DFT results

Y₈Si₅C (No. 82) | MS-PBEl (remark: doubtful: it includes the strain energy of another functional's geometry) | formation energy: -0.62 eV per atom
AuInAg (No. 46) | r2SCAN | formation energy: -0.10 eV per atom
Ti4C3Si (Pmm2) | PBEsol | formation energy: -0.31 eV per atom
AlPS₂Se₂ (No. 1) | PET-OMAD-S (machine-learned potential) | formation energy: -0.46 eV per atom
NaLuTe2 (R-3m) | AM05 | formation energy: -1.26 eV per atom
Zn₄Mg₂Se₅Te (No. 143) | PBEsol | formation energy: -0.79 eV per atom
Zn₃Be₂SSe₄ (No. 160) | SevenNet-0 (machine-learned potential) | formation energy: -0.74 eV per atom
ZnGa2S2Te2 (C2) | r2SCAN+D3(BJ)-ATM | formation energy: -0.66 eV per atom
Ag₄CaSb₂ (No. 166) | rSCAN (remark: doubtful: it includes the strain energy of another functional's geometry) | formation energy: -0.31 eV per atom
spinel CdAl2O4 (Fd-3m) | RPA@r2SCAN | formation energy: -2.77 eV per atom; vs experiment: formation enthalpy -1917 kJ/mol (298 K, Kubaschewski's thermochemical tables)
elpasolite LaLiCs₂Cl₆ | SCAN (remark: doubtful: it includes the strain energy of another functional's geometry) | formation energy: -2.49 eV per atom
ScKO₂ (No. 160) | RPA@r2SCAN | formation energy: -3.02 eV per atom
CoFe₂Mn (No. 139) | MACE-MPA-0 (machine-learned potential) | formation energy: 0.03 eV per atom
BiRbS₂ (No. 160) | HSE06 | formation energy: -0.77 eV per atom
In₃AlSbAs₃ (No. 6) | rMS-RPBEl | formation energy: -0.23 eV per atom
Al₂LaBaGe₂ (No. 164) | WC (remark: doubtful: it includes the strain energy of another functional's geometry) | formation energy: -0.63 eV per atom